Calculated properties

With PET-MAD-S 1.6 (machine-learned potential), we obtain for MoSi7C8 [No. 160] a formation energy of -0.20 eV per atom.

Calculations on the V_O (q = 0) defect (site 4 of 6) in Ga3AlO6 [No. 8] (calculated in a cell of 30 atoms) with optB88-vdW yield a calculated widest gap near the Fermi level of 1.647 eV and a calculated gap between filled and empty levels of 1.647 eV. As measured, Al0.5Ga1.5O3 (alloy, monoclinic beta, C2/m) has a band gap of 5.15 eV (film, XPS energy loss onset).

With HSE06@PBE, we obtain for the (010) surface of MgCdZnO3 [Cm] (5.0 Å film) a calculated smallest direct gap of 3.245 eV.

Calculations on Cs2PtC2 (11-20) [No. 164] (8.6 Å thin film) with PBE yield an electron affinity of 1.63 eV.

Calculations on CoNi2Si6 [No. 139] with PBEsol yield a lattice constant a of 3.782 Å, a lattice constant c of 16.04 Å, a density of 4.992 g/cm³, a mean distance to the nearest neighbour of 2.303 Å and a shortest distance between two atoms of 2.299 Å.

Calculations on NbTaMo2 (110) [No. 225] (6.8 Å thin film) with PBEsol yield a mean distance to the nearest neighbour of 2.728 Å, a distance between the film's outermost nuclei of 4.427 Å and a shortest distance between two atoms of 2.726 Å.

Calculations on SnGeSi4O12 [No. 5] with MACE-MPA-0 (machine-learned potential) yield a volume of 14.3 Å³ per atom.

With SevenNet-l3i5+D3(BJ) (machine-learned potential), we obtain for Bi2Sb2Se3S3 [No. 8] a volume of 25.4 Å³ per atom.

Calculations on CoNiSi2 (010) [No. 26] (11.6 Å thin film) with LDA yield a work function of 4.22 eV.

With PBE+D3(BJ), we obtain for a nanosheet of Bi2Te3-type indium sesquitelluride (thickness of 3 layers) a work function of 5.23 eV.

Calculations on ZrTiSi2Ge2 [No. 3] with PBEsol yield a density of states within about 0.4 eV of the Fermi level of 0.350 states/eV per atom.

With PBE, we obtain for Se substituting for Br in a sheet of Ge2PBr (1 in 8) (remark: doubtful) a work function of 5.27 eV.

Calculations on Na2Mg2SbP [Cm] with LAK yield an electron effective mass of 0.20 electron masses.

With WC, we obtain for a (10-10)-oriented slab of vanadium monophosphide (thickness of about 8 Å, with substitution of the outermost P by As) a density of states within about 0.2 eV of the Fermi level of 0.927 states/eV per atom, a spin polarisation near the Fermi level of -5.27 % and a largest spin moment on one atom of 0.429 μB.

Calculations on Ge substituting for N (site 1 of 2) in beta-Si3N4 [P63/m] (1 in 16) with PBE+D3(BJ) yield a substitution energy of 7.16 eV.

Calculations on the Pb_Al defect (next to 4 As) in Al4PAs3 [No. 25] (with 25% lead) with SCAN yield a calculated gap between filled and empty levels of 0.000 eV.